First-principles data

compound & symmetry & system & functional & result & experiment \\
\hline
AuC$_{2}$Ti$_{4}$Zn & P$\bar{6}$m2 & Si replacing C (Si$_\text{C}$), 1/8 substitution & r2SCAN meta-GGA & lattice constant a 3.107 Å; lattice constant c 13.62 Å; mean distance from the doped site to its 6 nearest neighbours 2.332 Å; change in volume per atom 3.430 % & - \\
Pt$_{5}$SSe$_{5}$Te$_{4}$ & P3m1 & O replacing Se (O$_\text{Se}$) (site 4 of 5), 1/15 substitution & r2SCAN+D3(BJ) & density of states within about 0.4 eV of the Fermi level 0.290 states/eV per atom & - \\
In3AlN3As & Pm & neutral In-on-Al antisite, 32-atom cell & DFT (PBEsol) & density of states within about 0.4 eV of the Fermi level 0.153 states/eV per atom & - \\
FeMgP$_{2}$Ru & I$\bar{4}$m2 & Pt replacing Ru (Pt$_\text{Ru}$), 1/5 substitution & HISS & density of states within about 0.4 eV of the Fermi level 0.236 states/eV per atom & - \\
ClI$_{2}$Li$_{3}$ (100) surface & Imm2 & slab thickness = 8.6 Å & PET-OMat-S (machine-learned potential) & surface energy 0.12 J/m² & - \\
CuInS$_{3}$Sr & Cmcm & Te replacing S (Te$_\text{S}$) (6-fold site), 1/18 substitution & r2SCAN meta-GGA & lattice constant a 3.910 Å; lattice constant b 12.87 Å; lattice constant c 10.22 Å; mean distance from the doped site to its 2 nearest neighbours 2.587 Å; change in volume per atom 2.837 % & - \\
AgAl$_{5}$ & P4/mmm & Cd replacing Al (Cd$_\text{Al}$) (site 1 of 3), 1/20 substitution & r2SCAN+SOC & density of states within about 0.4 eV of the Fermi level 0.369 states/eV per atom & - \\
LaLu$_{4}$O$_{12}$Y$_{3}$ & Pm & - & HSEsol & onset of strong absorption (10 per μm) 6.535 eV; reflectance at 589 nm 11.99 %; refractive index at 589 nm 2.059; extinction coefficient at 589 nm 0.000; refractive index at 193 nm 2.796; extinction coefficient at 193 nm 0.034 & - \\
magnesium orthosilicate & P$\bar{3}$m1 & Co replacing Si (Co$_\text{Si}$), 1/6 substitution & RS-DDH & theoretical gap between filled and empty levels 5.024 eV; net spin moment of the cell 5 μB; largest spin moment on one atom 3.227 μB & - \\
cubic barium zirconate & Pm$\bar{3}$m & Ca replacing Ba (Ca$_\text{Ba}$), 1/7 substitution & DFT-LDA & theoretical widest gap near the Fermi level 3.054 eV; theoretical gap between filled and empty levels 3.054 eV & undoped BaZrO3 (perovskite, Pm-3m): band gap 5.0 eV (powder, optical spectroscopy) \\
Sc2RuNi & P4/mmm & (110) surface, 13.5 Å film & BEEF-vdW & work function 4.07 eV & - \\
Sc5Pd2Au & I4/mcm & neutral Sc-on-Au antisite, 32-atom cell & r2SCAN+SOC & density of states within about 0.4 eV of the Fermi level 1.002 states/eV per atom & - \\
CoMnO$_{6}$Y$_{2}$ & P2$_{1}$/c & - & HSE12s & magnetic moment 0.60 μB per atom & - \\
Nb$_{16}$TaTi & C2/m & - & PET-MAD-S 1.6 (machine-learned potential) & transverse speed of sound in a polycrystal 1.142 km/s; elastic Debye temperature 147.4 K & - \\
CdGeS$_{4}$Tl$_{2}$ (100) surface & I$\bar{4}$2m & slab thickness = 11.5 Å & DFT (PBEsol) & ionization energy 5.81 eV & - \\
IrNiTaZn & I$\bar{4}$m2 & - & DFT-LDA & density of states within about 0.2 eV of the Fermi level 0.459 states/eV per atom; mean Fermi velocity 2.063 10⁵ m/s & - \\